{"compound": "NaAu2", "space_group": "Fd-3m", "method": "SevenNet-0 (machine-learned potential)", "volume [Å³ per atom]": 21.0, "lab value": "volume = 20.16 Å³/atom (diffraction)"}
{"compound": "monoclinic Co₄Cu", "space_group": "Cm", "system": "under uniaxial strain of -2% in the [100] direction", "method": "DFT-PBEsol", "longest distance from Cu to its first shell of neighbours [Å]": 2.492, "mean transverse strain [%]": 0.641}
{"compound": "α-Co", "system": "(0001)-plane biaxial strain: +1.6%, cell clamped out of plane", "method": "MEAM (force field)", "lowest optical phonon at the zone centre (negative if imaginary) [cm⁻¹]": 156.0}
{"compound": "rhombohedral K₂TaNbO₆", "space_group": "R3m", "method": "PW91", "volume [Å³ per atom]": 13.1}
{"compound": "trigonal InAlN₂", "space_group": "P3m1", "method": "HSE06@PBE", "calculated band gap [eV]": 1.92, "lab value": "Al0.5In0.5N (alloy, wurtzite, P63mc): optical gap = 2.56 eV (film, sputtered on sapphire, degenerate n-type 10^20-10^21 cm-3, Burstein-Moss shifted)"}
{"compound": "cubic Gd₃AlB", "space_group": "Pm-3m", "method": "DFT-PBE", "density [g/cm³]": 6.592, "mean distance to the nearest neighbour [Å]": 2.731, "lattice constant a [Å]": 5.044, "mean distance from the B site to its 6 nearest neighbours [Å]": 2.522}
{"compound": "tetragonal PbCu₂S₂", "space_group": "I4/mmm", "method": "AM05", "lowest optical phonon at the zone centre (negative if imaginary) [cm⁻¹]": 28.00}
{"compound": "NiAs-type AlAs", "space_group": "P6₃/mmc", "method": "DFT-r2SCAN", "density of states within about 0.2 eV of the Fermi level [states/eV per atom]": 0.148, "energy relative to the zinc blende structure [meV/atom]": 323.7}
{"compound": "TaNbO5", "space_group": "Pmm2", "system": "+2% biaxial strain in the (001) plane", "method": "HSE06@PBE", "calculated smallest direct gap [eV]": 4.016}
{"compound": "trigonal GeBi₂Sb₂Te₇", "space_group": "P3m1", "system": "under +2.25% shear between [1-100] and [0001]", "method": "HSE06@PBE", "remark": "doubtful: the step to a band edge, which was taken from another method's bands, may not hold here", "calculated smallest direct gap [eV]": 0.452}
{"compound": "rhombohedral LiBrF₆", "space_group": "R-3", "method": "vdW-DF-C09", "remark": "doubtful: it relaxed to a cell whose proportions differ from the given one's by over 8%; without LO-TO splitting", "highest zone-center phonon [cm⁻¹]": 557}
{"compound": "trigonal SnZrSe₄", "space_group": "P-3m1", "method": "PET-MAD-S 1.6 (machine-learned potential)", "remark": "doubtful: it includes the strain energy of another functional's geometry", "formation energy [eV per atom]": -0.98}
{"compound": "BiSbTe₃", "system": "freestanding sheet", "method": "DFT-PBEsol", "mean in-plane Young's modulus of the sheet [N/m]": 54.98}
{"compound": "monoclinic Sn₄Ge₃Si₅", "space_group": "Cm", "system": "under biaxial strain of +1% in the (100) plane", "method": "SevenNet-l3i5 (machine-learned potential)", "energy relative to the unstrained cell [meV/atom]": 1.404, "mean in-plane stress, positive in tension [GPa]": 0.819}
{"compound": "hexagonal GaS", "space_group": "P6₃mc", "method": "DFT (LDA)", "hole mass (harmonic mean over directions) [m_e]": 0.361}
{"compound": "tetragonal Ba₃CdP₂O", "space_group": "P4/mmm", "method": "DFT-PBE", "formation energy [eV per atom]": -1.21}
{"compound": "rhombohedral K₂ClBr", "space_group": "R-3m", "system": "under biaxial strain of +2.25% in the (0001) plane", "method": "DFT (LDA)", "energy relative to the unstrained cell [meV/atom]": 2.189, "mean in-plane stress, positive in tension [GPa]": 0.537}
{"compound": "Al2B2N3Sb", "space_group": "Cm", "method": "PET-OMat-S (machine-learned potential)", "remark": "without LO-TO splitting", "highest zone-center phonon [cm⁻¹]": 1103}
{"compound": "tetragonal MgSn₅O₆", "space_group": "P4mm", "system": "under biaxial strain of +0.8% in the (001) plane", "method": "SevenNet-0+D3(BJ) (machine-learned potential)", "volume [Å³ per atom]": 17.7}
{"compound": "rhombohedral CdZnAsI", "space_group": "R3m", "system": "under biaxial strain of -1% in the (0001) plane", "method": "PET-OMAD-S (machine-learned potential)", "lowest optical phonon at the zone centre (negative if imaginary) [cm⁻¹]": 37.09}
{"compound": "TiC", "space_group": "P63/mmc", "method": "RPBE", "density of states within about 0.2 eV of the Fermi level [states/eV per atom]": 0.119, "shear modulus (Hill average) [GPa]": 78.13, "Young's modulus (Hill average) [GPa]": 205.7, "elastic constant C11 [GPa]": 244.0, "elastic constant C12 [GPa]": 190.0, "elastic constant C13 [GPa]": 84.94, "lab value": "TiC (cubic, Fm-3m): shear modulus = 182 GPa (polycrystal, 293 K, isotropic average from single-crystal data); TiC (fcc, Fm-3m): Young's modulus = 470 GPa"}
{"compound": "rock-salt NbC", "space_group": "Fm-3m", "system": "under biaxial strain of -2.4% in the (001) plane", "method": "MEAM (force field)", "volume [Å³ per atom]": 11.5, "lab value": "unstrained NbC (Fm-3m): volume = 11.16 Å³/atom (diffraction)"}
{"compound": "hexagonal TiMoN₂", "space_group": "P6₃/mmc", "method": "revPBE", "remark": "doubtful: it includes the strain energy of another functional's geometry", "formation energy [eV per atom]": -0.97}
{"compound": "rhombohedral BiMn₂SbO₆", "space_group": "R3", "method": "PET-OMat-S (machine-learned potential)", "shear modulus (Hill average) [GPa]": 34.50, "Young's modulus (Hill average) [GPa]": 90.04, "elastic constant C11 [GPa]": 150.4, "elastic constant C12 [GPa]": 94.29, "elastic constant C13 [GPa]": 29.59, "elastic constant C33 [GPa]": 114.0}